{"formula": "Cd6S3Se2Te", "sg": "Cm", "case": "-1% uniaxial strain along [001]", "xc": "PBE+D4", "mean electron mass [electron masses]": 0.09}
{"formula": "tantalum arsenide (TaAs)", "sg": "I4₁md", "case": "+0.5% isotropic strain within the (001) plane", "xc": "GGA-PBE", "computed band gap [eV]": 0.0}
{"formula": "Sc₂TaVO₈", "sg": "I4̄", "case": "-2% isotropic strain within the (001) plane", "xc": "r2SCAN meta-GGA", "remark": "doubtful", "hole mass (harmonic mean over directions) [m_e]": 2.251, "energy relative to the unstrained cell [meV/atom]": 11.64}
{"formula": "B2 PdMn", "sg": "Pm3̄m", "xc": "GGA-PBEsol", "largest spin moment on one atom [μB]": 3.775, "experiment": "PdMn (CuAuI type, P4/mmm): ordered moment 4.4 μB (for Mn, 298 K, neutron diffraction)"}
{"formula": "In₆AlGaS₈", "sg": "Amm2", "case": "+2.4% biaxial (010) strain at constant perpendicular cell length", "xc": "GGA-PBE", "computed band gap [eV]": 1.1}
{"formula": "L12 Ag₃In", "case": "uniaxially strained by +3% along [001]", "xc": "GGA-PBE", "remark": "doubtful: the k-mesh, or the interpolation on it, may be too coarse", "volume [Å³ per atom]": 19, "experiment": "unstrained Ag3In (Pm-3m): volume 17.79 Å³/atom (diffraction)"}
{"formula": "In₂GaAlN₄", "sg": "I4̄", "case": "+1.5% isotropic strain within the (001) plane", "xc": "GGA-PBEsol", "lattice constant a [Å]": 4.803, "lattice constant c [Å]": 9.099, "density [g/cm³]": 6.050, "mean distance to the nearest neighbour [Å]": 1.978, "shortest distance from Al to its first shell of neighbours [Å]": 1.905, "longest distance from Al to its first shell of neighbours [Å]": 1.905}
{"formula": "Chevrel-phase LiMo₆Se₈", "sg": "R3̄", "case": "-1.5% isotropic strain within the (0001) plane", "xc": "GGA-PBEsol", "volume [Å³ per atom]": 19}